Computed values

tetragonal PtRbCsCl$_4$Br$_2$ (space group I$\bar{4}$m2)
functional: DFT-PBEsol
density: 4.452 g/cm³
mean distance to the nearest neighbour: 2.641 Å
lattice constant a: 7.318 Å
lattice constant c: 9.959 Å
mean distance from the Pt site to its 6 nearest neighbours: 2.374 Å

rhombohedral WMoIn$_2$N$_6$ (space group R3)
functional: r²SCAN+rVV10
mean electron effective mass: 0.91 electron masses

hexagonal SrBaO$_2$ (space group P$\bar{6}$m2), +1% [11$\bar{2}$0] uniaxial strain
functional: DFT-PBEsol
lattice constant c: 6.360 Å
density: 5.831 g/cm³
mean distance to the nearest neighbour: 2.603 Å
shortest distance from O to its first shell of neighbours: 2.581 Å
longest distance from O to its first shell of neighbours: 2.686 Å
mean transverse strain: -0.286 %

orthorhombic Sn$_2$C$_3$Si$_3$ (space group Amm2)
functional: DFT-r2SCAN
density: 4.877 g/cm³
mean distance to the nearest neighbour: 1.920 Å
lattice constant a: 2.831 Å
lattice constant b: 7.423 Å
lattice constant c: 11.59 Å
mean distance from the C site to its 4 nearest neighbours: 1.897 Å

hexagonal Ni$_3$Mn (space group P6$_3$/mmc)
functional: PBEsol+DMFT
largest lasting moment of a d shell in the paramagnet: 3.310 μB
largest instantaneous moment of a d shell: 3.523 μB

cubic GaIrNbLi (space group F$\bar{4}$3m)
functional: MVS
mean electron effective mass: 0.31 electron masses

monoclinic In$_2$Cu$_8$Sb (space group C2/m), using the Ag$_8$In$_2$Sb cell parameters
functional: DFT-PBEsol
calculated band gap: 0.00 eV

orthorhombic Bi$_2$SnBa (space group Cmcm)
functional: DFT-HSE06
density of states within about 0.2 eV of the Fermi level: 0.343 states/eV per atom

tetragonal CaC$_2$ (space group I4/mmm), -3.6% equibiaxial strain in (110)
functional: GLLB-SC
hole mass (harmonic mean over directions): 1.858 m_e

triclinic C$_8$H$_8$N$_{18}$O$_8$ (space group P$\bar{1}$), +2% equibiaxial strain in (001)
functional: r²SCAN+D4
volume: 10.3 Å³ per atom
experiment: unstrained C8H8N18O8 (P-1): volume 10.31 Å³/atom (85 K, diffraction)

Ni12AlP3 (space group P4/mmm), +1.6% biaxial strain in the (100) plane
functional: vdW-DF3-opt2
density of states within about 0.4 eV of the Fermi level: 0.761 states/eV per atom

body-centered cubic W, under uniaxial strain of -2.25% in the [111] direction, other dimensions fixed
functional: WC
remark: doubtful
energy relative to the unstrained cell: 14.42 meV/atom

SmIr3B (space group Pm-3m), -1.5% biaxial strain in the (001) plane
functional: DFT-r2SCAN
remark: doubtful: the cells may be in different spin or electronic states, so their differences needn't come from the stated change
density of states within about 0.2 eV of the Fermi level: 1.278 states/eV per atom
spin polarisation near the Fermi level: 60.85 %
largest spin moment on one atom: 5.051 μB
energy relative to the unstrained cell: -3.619 meV/atom

triclinic VSrSbO$_6$ (space group P1)
functional: DFT-PBEsol
volume: 13.9 Å³ per atom

Y2ScZn6Al6 (space group Fmmm)
functional: DFT-PBEsol
elastic Debye temperature: 424.1 K

In2Al5As4Sb3 (space group R3m)
functional: PET-OMat-S (machine-learned potential)
formation energy: -0.25 eV per atom